First-principles data

Task: estimate the HSE06@PBE result for tetragonal NaO4I (space group No. 88) (+2.4% uniaxial strain parallel to [110]).
Answer: calculated smallest direct gap 4.013 eV

Q: What does r²SCAN give for W6RhPt (space group P4/mmm) (+1% biaxial strain in the (001) plane)?
A: The density of states within about 0.2 eV of the Fermi level is 0.851 states/eV per atom, the energy relative to the unstrained cell is 2.374 meV/atom and the mean in-plane stress, positive in tension is 2.446 GPa.

Q: What does PET-OMat-S (machine-learned potential) give for MgH2 (space group Fm-3m)?
A: The volume is 8.8 Å³ per atom.
Experimentally, MgH2 (P42/mnm) has a volume of 10.27 Å³/atom (diffraction).

Q: What does r²SCAN+D3(BJ)-ATM give for monoclinic ordered Mg0.125Cd0.125Zn0.75O (space group No. 8) (under biaxial strain of +0.5% in the (001) plane)?
A: The calculated band gap is 1.28 eV.

Q: What does PBE+D3(BJ) give for WMo2ReS8 (space group Pmm2) (-1.5% uniaxial strain along [001])?
A: The longest distance from W to its first shell of neighbours is 2.403 Å and the mean transverse strain is 0.269 %.

Q: What does MS2 give for L12 PdCu3 (space group Pm-3m) (remark: doubtful)?
A: The mean Fermi velocity is 6.068 10⁵ m/s.

Q: What does PBE+U give for triclinic Sr6Mn2Mo3O18 (space group No. 1)?
A: The volume is 13.0 Å³ per atom.

Q: What does PBEsol give for NaCl-type iron mononitride (remark: not the ground state; doubtful)?
A: The magnetic moment is 1.09 μB per atom.

Q: What does revPBE+D3(BJ) give for orthorhombic ordered In0.5Ga0.5P0.25As0.5Sb0.25 (space group No. 25) (-1.6% uniaxial strain parallel to [001])?
A: The volume is 25.9 Å³ per atom.

Q: What does r²SCAN give for calcite (calcium carbonate)?
A: The electron effective mass is 1.85 electron masses.

Task: estimate the HSE06@PBE result for cubic ordered BaHf0.5Zr0.5O3 (space group No. 225).
Answer: calculated band gap 5.20 eV

Q: What does PBEsol give for D03 triiron silicide (remark: doubtful)?
A: The density of states within about 0.2 eV of the Fermi level is 0.836 states/eV per atom and the spin polarisation near the Fermi level is 5.07 %.

Q: What does r²SCAN give for tetragonal ordered Mg0.5Cd0.25Zn0.25Se (space group No. 123)?
A: The volume is 20.9 Å³ per atom.

Q: What does PBEsol give for tetragonal Bi2O2Te (bismuth oxytelluride) (space group No. 139) (remark: without LO-TO splitting)?
A: The highest zone-center phonon is 396 cm⁻¹.

Task: estimate the optB88-vdW result for tetragonal ordered Zr0.2Hf0.8N (space group No. 87).
Answer: volume 11.9 Å³ per atom

Task: estimate the PBE+D3(BJ) result for Ba2ZnBi2 (space group Ibam).
Answer: volume 37.9 Å³ per atom
When it is measured, the volume is 36.96 Å³/atom (200 K, diffraction).

Q: What does PBEsol give for tetragonal AuAgZn2 (space group No. 123)?
A: The formation energy is -0.15 eV per atom.

Task: estimate the LDA result for tetragonal VNbO4 (space group No. 119).
Answer: magnetic moment 0.30 μB per atom

Task: estimate the r²SCAN result for trigonal ordered Cd0.5Hg0.5Se0.5Te0.5 (space group No. 156) (+4.5% shear, axes [0001] and [11-20]).
Answer: mean distance to the nearest neighbour 2.710 Å, shortest distance from Cd to its first shell of neighbours 2.658 Å and longest distance from Cd to its first shell of neighbours 2.813 Å

Task: estimate the PBE result for hexagonal MoNbN2 (space group No. 187) (-0.8% uniaxial strain parallel to [0001]).
Answer: mean transverse strain 0.188 %

Q: What does PBE give for trigonal PtCoPd (space group No. 156) (lattice fixed to that of FeCoPd)?
A: The mean distance to the nearest neighbour is 2.512 Å and the mean distance from the Pt site to its 12 nearest neighbours is 2.665 Å.

Q: What does SevenNet-l3i5 (machine-learned potential) give for rhombohedral Sc2ZnO4 (space group No. 160)?
A: The volume is 12.6 Å³ per atom.

Task: estimate the PET-OMat-S (machine-learned potential) result for tetragonal MnFe6Pt2Pd (space group No. 99).
Answer: elastic constant C44 98.36 GPa, Poisson's ratio (Hill average) 0.325, longitudinal speed of sound in a polycrystal 4.819 km/s, transverse speed of sound in a polycrystal 2.452 km/s and elastic Debye temperature 348.3 K

Task: estimate the PET-OMAD-S (machine-learned potential) result for rhombohedral Hf3Ge3N8 (space group No. 166).
Answer: lowest optical phonon at the zone centre (negative if imaginary) 52.37 cm⁻¹

Task: estimate the r²SCAN result for rhombohedral CrMoN2 (space group No. 166) (remark: not the ground state).
Answer: density of states within about 0.2 eV of the Fermi level 0.430 states/eV per atom, mean Fermi velocity 4.803 10⁵ m/s, spin polarisation near the Fermi level 29.88 % and largest spin moment on one atom 2.776 μB

Task: estimate the PBE result for trigonal HfZrCrN3 (space group No. 156).
Answer: density 9.287 g/cm³, mean distance to the nearest neighbour 2.184 Å, lattice constant a 3.175 Å, lattice constant c 7.452 Å and mean distance from the Cr site to its 6 nearest neighbours 2.132 Å

Q: What does PBEsol give for InGa2Sb3 (space group P3m1)?
A: The formation energy is -0.07 eV per atom.

Q: What does PBE+D3(BJ) give for trigonal HfSnS2Te2 (space group No. 156) (ε_biax = +1% in the (0001) plane, all other strains zero)?
A: The mean distance to the nearest neighbour is 2.699 Å, the shortest distance from Hf to its first shell of neighbours is 2.548 Å and the longest distance from Hf to its first shell of neighbours is 2.548 Å.

Task: estimate the WC result for GaAlSb2 (space group P-4m2).
Answer: calculated smallest direct gap 0.488 eV

Q: What does r²SCAN give for CO2 (space group P6222) (at 9 GPa)?
A: The lattice constant a is 4.192 Å, the lattice constant c is 4.594 Å, the density is 3.136 g/cm³, the mean distance to the nearest neighbour is 1.372 Å and the shortest distance from C to another atom is 1.372 Å.
Experimentally, CO2 (solid, Pa-3) at ambient pressure has a density of 1.56 g/cm³ (solid).

Q: What does PBEsol give for monoclinic ScYAl2N4 (space group No. 10) (under biaxial strain of -1.5% in the (010) plane)?
A: The longest distance from N to its first shell of neighbours is 2.283 Å and the strain normal to the (010) plane is 0.904 %.

Q: What does WC give for hexagonal ZrTi5 (space group No. 187) (under 20 GPa)?
A: The density of states within about 0.2 eV of the Fermi level is 0.910 states/eV per atom.